Calculated properties

* Al5 As3 In1 P3 (P1), +1.2% axial strain in the [100] direction: GGA-PBEsol cell parameter a 6.980 Å, b lattice parameter 6.883 Å, c-axis lattice parameter 6.914 Å, density ρ 3.487 g cm⁻³, avg. NN distance r_NN 2.408 Å, shortest In nearest-neighbour distance 2.532 Å
* ZrWSi4 (F222): PET-OMat-S (machine-learned potential) formation energy -0.38 eV/atom
* Al2 C2 Cd3 Si3 (P-6m2), under 3 GPa pressure: r²SCAN cell parameter a 3.660 Å, c-axis lattice parameter 14.94 Å, density ρ 4.787 g cm⁻³, avg. NN distance r_NN 2.175 Å, mean radius of the first coordination shell around the silicon site 2.017 Å
* Cr1 Cs1 P2 Se7 (C2), under 0.5 GPa pressure: HSEsol net magnetic moment μ 0.27 μB/atom
* Ge3 Si2 Sn1 (I-4m2), (001)-plane biaxial strain: -1.5%: PET-OMAD-S (machine-learned potential) total energy per atom referenced to zero strain 3.255 meV per atom, average in-plane normal stress (+ tensile, − compressive) -1.519 GPa
* Al5 In1 P6 (Cm): GGA-PBE shortest In nearest-neighbour distance 2.519 Å, longest In–X distance (X = first-shell neighbor) 2.553 Å
* As2 Ga1 In1 (P3m1): PET-MAD-S 1.6 (machine-learned potential) average volume per atom 25.7 Å³/atom
* Ga4 In1 N6 Y1 (Cm): GGA-PBEsol density ρ 6.052 g cm⁻³, avg. NN distance r_NN 1.981 Å, cell parameter a 12.18 Å, b lattice parameter 3.328 Å, c-axis lattice parameter 7.892 Å, β (conventional cell) 103.5 °
* Ag1 O3 Ta1 (Pm-3m), (001)-plane biaxial strain: -2%: r²SCAN (remark: doubtful) hole effective mass (harmonic mean over directions) 0.901 mₑ
* goethite (HFeO2) (Pnma), +1% biaxial strain in the (010) plane: GGA-PBE average volume per atom 8.9 Å³/atom [measured: unstrained HFeO2 (Pnma): volume = 8.55 Å³/atom (298 K, diffraction)]
* Cr2 Mg1 O4 (I41/amd): GGA-PBEsol G_H 60.23 GPa, VRH-averaged elastic modulus E 162.6 GPa, largest single-site spin moment (m_max) 2.298 μB, Poisson's ratio (Hill) 0.350, speed of sound (longitudinal, polycrystalline) 7.620 km s⁻¹ [measured: ordered moment = 1.94 μB (for Cr, neutron diffraction)]
* Bi1 Sb1 Se1 Te2 (P21/m), (010)-plane biaxial strain: +1.6%: SevenNet-0+D3(BJ) (machine-learned potential) total energy per atom referenced to zero strain 2.721 meV per atom, average in-plane normal stress (+ tensile, − compressive) 0.831 GPa